DFT results

[revPBE] WTiLi2O6 [Pmm2, no. 25]: calculated band gap = 1.32 eV
[GW (G0W0@LDA)] ordered AlAs0.5P0.5 [P3m1, no. 156]: calculated band gap = 2.22 eV
[DFT-HSE06] Sn3TeSSe4 [Cm]: calculated band gap = 0.95 eV
[DFT-PBE] CoPdSe2 [R-3m, no. 166], +2.4% biaxial strain in the (0001) plane: calculated band gap = 0.00 eV
[LAK] seifertite (SiO2) [Pbcn]: calculated band gap = 6.46 eV [experiment: SiO2 (α-quartz, P3121): band gap 8.9 eV]
[GW (G0W0@PBE)] AlGaInP3 [Imm2, no. 44]: calculated band gap = 2.15 eV
[B3PW91] ordered InP0.25As0.75 [Amm2, no. 38]: calculated band gap = 0.89 eV
[r2SCAN0] AlN [P63/mmc], started as NiAs type: calculated band gap = 7.51 eV [experiment: AlN (wurtzite, P63mc): band gap 6.2 eV (300 K, direct)]
[r2SCANh] wurtzite indium monoarsenide [P63mc, no. 186]: calculated band gap = 0.37 eV [experiment: InAs (wurtzite, P63mc): band gap 0.48 eV (nanostructure, 10 K, polarized photocurrent spectroscopy)]
[DFT-PBEsol] ZnCd2F6 [P-3m1, no. 164]: calculated band gap = 2.78 eV
[DFT-PBE] VW3S8 [Pmm2, no. 25]: calculated band gap = 0.00 eV
[LDA (VWN)] Pb2SeTe, sheet: calculated band gap = 0.81 eV
[GLLB-SC] cubic caesium lead chloride, +0.8% biaxial strain in the (111) plane: calculated band gap = 3.32 eV
[DFT-HSE06] PbV2O6 [Pnma], +1.2% shear strain between [001] and [010]: calculated band gap = 3.17 eV [experiment: unstrained PbV2O6 (Pnma): band gap 2.6 eV]
[PBE0@PBE] hexagonal GST147, +1% biaxial strain in the (0001) plane (remark: doubtful: the step to a band edge, which was taken from another method's bands, may not hold here): calculated band gap = 0.67 eV [experiment: GeSb4Te7 (amorphous): optical gap 0.5 eV (film, optical transmission)]
[GW (G0W0@PBE)] cubic caesium lead triiodide: calculated band gap = 2.20 eV
[HSE06@PBE] hafnium(IV) oxide [P42/nmc, no. 137], -2% biaxial strain in the (001) plane: calculated band gap = 6.42 eV [experiment: unstrained HfO2 (monoclinic, P21/c): band gap 5.7 eV]
[DFT-PBEsol] ordered In0.5Al0.5N [P-6m2, no. 187]: calculated band gap = 0.69 eV [experiment: In0.5Al0.5N (alloy, wurtzite, P63mc): optical gap 2.56 eV (film, sputtered on sapphire, degenerate n-type 10^20-10^21 cm-3, Burstein-Moss shifted)]
[DFT-PBEsol] ordered Sn0.125Si0.875 [Cm, no. 8]: calculated band gap = 0.18 eV
[DFT-PBE] ScOs2 [P63/mmc], +1.5% uniaxial strain along [1-100], other dimensions held: calculated band gap = 0.00 eV [experiment: unstrained ScOs2 (C14, P63/mmc): band gap 0 eV (a metal, no gap)]
[DFT-PBE] RuPtIr2Si4 [Pm, no. 6]: calculated band gap = 0.00 eV
[DFT-PBEsol] BiAgCl4, 2D form: calculated band gap = 1.64 eV
[rVV10] PtCrS4 [P2/m, no. 10]: calculated band gap = 0.00 eV
[DFT-PBEsol] Nb2Pd3S8 [Pbam, no. 55], on the lattice of Pd3Nb2Se8 (remark: doubtful: a control may not isolate what it is meant to, or may not be quite as described): calculated band gap = 0.53 eV
[DFT-HSE06] BiSbSe2Te, 2D form, +4% uniaxial strain along a shortest lattice vector, other dimensions held: calculated band gap = 1.12 eV
[WC] wurtzite lithium chloride: calculated band gap = 5.79 eV [experiment: LiCl (rock salt, Fm-3m): band gap 9.4 eV (mostly low-temperature values)]
[PBE0] zinc-blende lithium bromide: calculated band gap = 6.94 eV [experiment: LiBr (NaCl structure, Fm-3m): band gap 7.6 eV]
[HSE06@PBE] lutetium disilicate [C2/m, no. 12]: calculated band gap = 6.62 eV [experiment: optical gap 7.15 eV (10 K, exciton peak in synchrotron VUV luminescence excitation)]
[GW (G0W0@PBE)] LaTaO4 [P-4m2], on the lattice of YTaO4: calculated band gap = 2.84 eV
[DFT (LDA)] InCu2ScO4 [C2/m, no. 12], -4.5% biaxial strain in the (010) plane, other dimensions held: calculated band gap = 1.46 eV
[DFT (LDA)] cobalt monoaluminide [R-3m, no. 166], spins alternating (10-11) planes: calculated band gap = 0.00 eV [experiment: CoAl (Pm-3m): band gap 0 eV (metallic, no gap)]
[DFT-r2SCAN] TiSi2C3 [I-4m2, no. 119], -1% biaxial strain in the (001) plane: calculated band gap = 1.10 eV